## hexagonal HfSeTe (space group P-6m2)
revPBE results
remark: doubtful: it includes the strain energy of another functional's geometry
formation energy from the elements: -0.88 eV/atom

## hexagonal Ni2OS (space group P-6m2), P = 10 GPa
LAK results
volume: 10.7 Å³/atom

## CuPt-type GaAs0.5Sb0.5, Pm site ordering, fraction of unlike pairs = 50%
PBE results
volume: 26.9 Å³/atom

## trigonal WMoSeTe3 (space group P3m1), P = 2 GPa
rev-vdW-DF2 results
remark: without LO-TO splitting
highest phonon wavenumber at q = 0 (without LO–TO splitting): 313 cm-1

## Mn2Sb2O5 (space group P-3m1)
optB88-vdW results
remark: doubtful: the average over energy may be far from the value at the Fermi level itself, and can even change the other way
average DOS within approximately ±0.2 eV of the Fermi level: 0.106 states/eV per atom
spin polarization P close to the Fermi level: 71.66 %

## tetragonal NaLiB2O4 (space group I-4)
AM05 results
calculated minimum direct energy gap: 6.745 eV

## tetragonal In4AlAsSb4 (space group P4mm)
r2SCAN results
average DOS within approximately ±0.2 eV of the Fermi level: 0.421 states/eV per atom

## orthorhombic HfSnO4 (space group Cmmm), +3% (001) biaxial strain, out-of-plane dimension fixed
PBEsol results
strain energy Es: 26.68 meV/atom
average in-plane stress (σxx + σyy)/2 (tensile > 0): 11.10 GPa

## monoclinic TaPtSe4 (space group P2/m)
PBE+D3(BJ) results
average DOS within approximately ±0.2 eV of the Fermi level: 0.561 states/eV per atom

## gamma-indium monoselenide (space group R3m)
vdW-DF-cx results
volume: 29.5 Å³/atom

## thorutite (thorium titanate), +1% uniaxial strain parallel to [001]
SevenNet-l3i5 (machine-learned potential) results
volume: 13.2 Å³/atom
expt.: unstrained ThTi2O6 (C2/m): volume 12.84 Å³/atom (diffraction)

## In3Ga3As5Sb (space group Cm), +2.25% uniaxial strain along [010], other dimensions held
PET-MAD-S 1.6 (machine-learned potential) results
strain energy Es: 4.010 meV/atom
tension-positive uniaxial stress: 2.139 GPa

## cubic Lu3Mn6Sb2 (space group Im-3m)
PBE results
lattice parameter along the a axis: 9.319 Å

## Ca2PbSnO6 (space group I4/m)
PBEsol results
calculated minimum direct energy gap: 1.246 eV

## tin diselenide, 2D form
RPBE results
calculated bandgap energy: 0.86 eV

## cubic silver (space group Fm-3m)
PBEsol+SOC results
Fermi-surface average of vF: 13.83 10⁵ m/s